Task: estimate the LDA result for RbMgH2F (space group P4/mmm) (remark: without LO-TO splitting).
Answer: highest-frequency Γ mode without LO–TO splitting 1169 cm^-1

Q: What does rVV10 give for rhombohedral Ga2 Se2 Te1 (space group R-3m, #166) (remark: without LO-TO splitting)?
A: The highest-frequency Γ mode without LO–TO splitting is 213 cm^-1.

Q: What does HSE06+D3 give for CdI2-type hafnium(IV) selenide (+1.6% uniaxial strain along [1-100], other dimensions held) (remark: without LO-TO splitting)?
A: The highest-frequency Γ mode without LO–TO splitting is 224 cm^-1.

Q: What does r²SCAN give for monoclinic Ag2 In2 S3 Se1 (space group C2, #5) (+1% biaxial strain in the (001) plane) (remark: without LO-TO splitting)?
A: The highest-frequency Γ mode without LO–TO splitting is 314 cm^-1.

Task: estimate the GGA-PBEsol result for rhombohedral Cd5 S1 Se2 Te2 (space group R3m, #160) (remark: without LO-TO splitting).
Answer: highest-frequency Γ mode without LO–TO splitting 204 cm^-1

Experiment gives unstrained SrO2 (I4/mmm) a highest zone-centre phonon of 865 cm⁻¹ (powder, Raman).
Q: What does GGA-PBEsol give for SrO2 (space group Immm) (+2% uniaxial strain along [100]) (remark: without LO-TO splitting)?
A: The highest-frequency Γ mode without LO–TO splitting is 883 cm^-1.

Q: What does PET-OMAD-S (machine-learned potential) give for CrVO4-type indium orthophosphate (remark: without LO-TO splitting)?
A: The highest-frequency Γ mode without LO–TO splitting is 1128 cm^-1.

Q: What does rVV10 give for tetragonal As2 O1 S2 (space group P4/nmm, #129) (remark: without LO-TO splitting)?
A: The highest-frequency Γ mode without LO–TO splitting is 477 cm^-1.

Task: estimate the GGA-PBEsol result for tetragonal Bi1 Ca1 H1 Mg1 (space group P4/nmm, #129) (remark: without LO-TO splitting).
Answer: highest-frequency Γ mode without LO–TO splitting 747 cm^-1

Task: estimate the GGA-PBEsol result for tetragonal B1 Ga1 P2 (space group P-4m2, #115) (+2.4% biaxial strain in the (110) plane) (remark: without LO-TO splitting).
Answer: highest-frequency Γ mode without LO–TO splitting 657 cm^-1

Q: What does Stillinger-Weber (force field) give for wurtzite CdSe (space group P63mc) (remark: without LO-TO splitting)?
A: The highest-frequency Γ mode without LO–TO splitting is 260 cm^-1.

Task: estimate the rVV10 result for monoclinic B2 S2 Te9 (space group C2, #5) (remark: without LO-TO splitting).
Answer: highest-frequency Γ mode without LO–TO splitting 511 cm^-1

Q: What does HSE give for BaAg2Si2 (space group I4/mmm) (+2% biaxial strain in the (110) plane) (remark: without LO-TO splitting)?
A: The highest-frequency Γ mode without LO–TO splitting is 356 cm^-1.

Task: estimate the r²SCAN result for orthorhombic In3 Mo2 Sb1 (space group Fmm2, #42) (remark: without LO-TO splitting).
Answer: highest-frequency Γ mode without LO–TO splitting 235 cm^-1

Task: estimate the GFN1-xTB (tight binding) result for orthorhombic C1 Ge7 (space group Amm2, #38) (remark: without LO-TO splitting).
Answer: highest-frequency Γ mode without LO–TO splitting 378 cm^-1

Task: estimate the HSE result for tetragonal Ag1 In2 Nb1 (space group P4/mmm, #123) (remark: without LO-TO splitting).
Answer: highest-frequency Γ mode without LO–TO splitting 197 cm^-1

Task: estimate the HSE12 result for orthorhombic Pd1 Rh1 V1 W1 (space group Pmmm, #47) (remark: without LO-TO splitting).
Answer: highest-frequency Γ mode without LO–TO splitting 261 cm^-1

Q: What does LDA give for rhombohedral S1 Sb4 Se2 (space group R-3m, #166) (at 1.5 GPa) (remark: without LO-TO splitting)?
A: The highest-frequency Γ mode without LO–TO splitting is 231 cm^-1.

Task: estimate the HISS result for Pb3ZnS2Se2 (space group R3m) (remark: without LO-TO splitting).
Answer: highest-frequency Γ mode without LO–TO splitting 254 cm^-1

Q: What does GFN1-xTB (tight binding) give for GaAl3P3N (space group Pmm2) (remark: without LO-TO splitting)?
A: The highest-frequency Γ mode without LO–TO splitting is 430 cm^-1.

Task: estimate the r²SCAN result for cubic Au1 Cr1 Zr2 (space group Fm-3m, #225) (on the lattice of Zr2MoAu) (remark: without LO-TO splitting).
Answer: highest-frequency Γ mode without LO–TO splitting 160 cm^-1

Q: What does rev-vdW-DF2 give for LiMgPtBi (space group F-43m) (remark: without LO-TO splitting)?
A: The highest-frequency Γ mode without LO–TO splitting is 290 cm^-1.

Task: estimate the PET-OMat-S (machine-learned potential) result for tetragonal Si4 W3 (space group I4/mmm, #139) (+3.38% shear strain between [110] and [001]) (remark: without LO-TO splitting).
Answer: highest-frequency Γ mode without LO–TO splitting 417 cm^-1

Q: What does GGA-PBEsol give for tetragonal Ca2 In1 Pd1 (space group P4/mmm, #123) (remark: without LO-TO splitting)?
A: The highest-frequency Γ mode without LO–TO splitting is 213 cm^-1.